SrAg$_2$S$_2$ in #139 by r²SCAN (remark: without LO-TO splitting) → top zone-centre optical mode 274 cm^-1
beta-mercury(II) sulfide by GGA-PBEsol → cell volume per atom 26 Å³ per atom [measured: volume = 25.05 Å³/atom (diffraction)]
krypton in #225, pressure: 6 GPa by r²SCAN → conduction-band effective mass 0.36 m_0 [measured: Kr (solid, Fm-3m) at ambient pressure: electron mass = 0.5 m_e (from Wannier series of methyl iodide impurity, impurity absorption spectra)]
Na$_2$FeH$_4$ in #69, parallel spin alignment by PBEsol+SOC → density of states within about 0.4 eV of the Fermi energy 0.394 states/eV per atom, maximum spin magnetic moment on a single atom 1.064 Bohr magnetons, largest absolute orbital contribution to an atom's magnetic moment 0.081 Bohr magnetons
YbNiIn2 in Cmcm by OFR2 → density of states within about 0.2 eV of the Fermi energy 0.445 states/eV per atom
Pb5Sn3 in P4/mmm by HSE → ΔE$_f$ 0.1 eV/atom
HfMnRhIr in P-42m by r²SCAN → density of states within about 0.4 eV of the Fermi energy 0.276 states/eV per atom, spin polarisation of the electronic states near the Fermi level 2.85 %, maximum spin magnetic moment on a single atom 4.065 Bohr magnetons
Pd$_6$CuAl$_2$ in #69 by r2SCAN+rVV10 → computed bandgap 0.0 eV
ordered Hf$_{0.5}$Ti$_{1.5}$N in #99 by r²SCAN → mass density 7.440 g/cm^3, average nearest-neighbor distance 2.092 Å, a 3.125 Å, lattice parameter c 7.999 Å, mean first-shell distance at the Ti site 2.158 Å
LuI3 in P63/m by rev-vdW-DF2 → cell volume per atom 41 Å³ per atom
TaW$_3$Se$_8$ in #25, (010) in-plane biaxial strain of +0.8% by r2SCAN+D3(BJ) → density of states within about 0.4 eV of the Fermi energy 0.260 states/eV per atom, energy relative to the unstrained structure 1.863 meV/atom, ⟨σ$_∥$⟩ (tension positive) 1.808 GPa
ScTa$_2$Ga$_4$ in #139, (001) in-plane biaxial strain of -1.5% by HSE → computed bandgap 0.0 eV